First-principles data

crystal, space group, system, theory, result, expt.
Hf3TiAl8, R3m, "Zr substituting for Ti, 1 in 4", PET-MAD-S 1.6 (machine-learned potential), ΔE_sub -0.71 eV, -
(110)-oriented tetragonal BiCa surface, "P4/mmm, tetragonal", 13.1 Å slab, DFT-PBEsol, surface energy per unit area 0.50 J/m2, -
rhombohedral ordered Sr0.75Ca0.25Al2, "R3m, rhombohedral", "point defect Ba_Sr (next to 12 Al, 3 Ca and 1 Sr), substituted fraction x = 1/12", DFT-HSE06, D(E) averaged from about 0.4 eV below to about 0.4 eV above EF 0.467 states/eV per atom, -
trigonal ZnCd5S2Se4, "P31m, trigonal", -, DFT-r2SCAN, electron effective mass 0.12 m_e, -
A15 InNb3, -, "point defect Ag_In, substituted fraction x = 1/8", DFT-r2SCAN, D(E) averaged from about 0.4 eV below to about 0.4 eV above EF 1.222 states/eV per atom, -
Zr4GaC2P, P-6m2, "Sn substituting for Ga, 1 in 4", DFT-r2SCAN, "a-axis lattice constant 3.409 Å; unit-cell edge length c 13.20 Å; ⟨dNN⟩ (dopant site, 6-fold coordination) 3.033 Å; per-atom volume change ΔV/V0 1.046 %", -
θ-Al2Cu, I4/mcm, "Ni substituting for Al, 25% Ni", DFT-PBEsol, D(E) averaged from about 0.4 eV below to about 0.4 eV above EF 0.415 states/eV per atom, -
trigonal CrMgRbBr6, "P312, trigonal", -, PET-OMat-S (machine-learned potential), V/N 34.6 Å^3/atom, -
(100)-oriented orthorhombic ZnMg2S2Se surface, "Cmc2_1, orthorhombic", 17.9 Å slab, TM, VBM depth below vacuum 5.97 eV, -
tetragonal NiCo5Fe2, "I4/mmm, tetragonal", -, DFT-r2SCAN, max. atomic spin moment ms 2.904 Bohr magnetons, -
Ag2InGaTe4, I-42m, "(100) surface, 9.4 Å film", WC, computed minimum direct band gap 0.668 eV, "AgGa0.5In0.5Te2 (alloy, I-42d): band gap 1.16 eV (film, 295 K, optical absorption edge)"
hexagonal Nb3Se4, "P6_3/m, hexagonal", "point defect Lu_Nb, substituted fraction x = 1/12", DFT-PBEsol, ΔE_sub -1.25 eV, -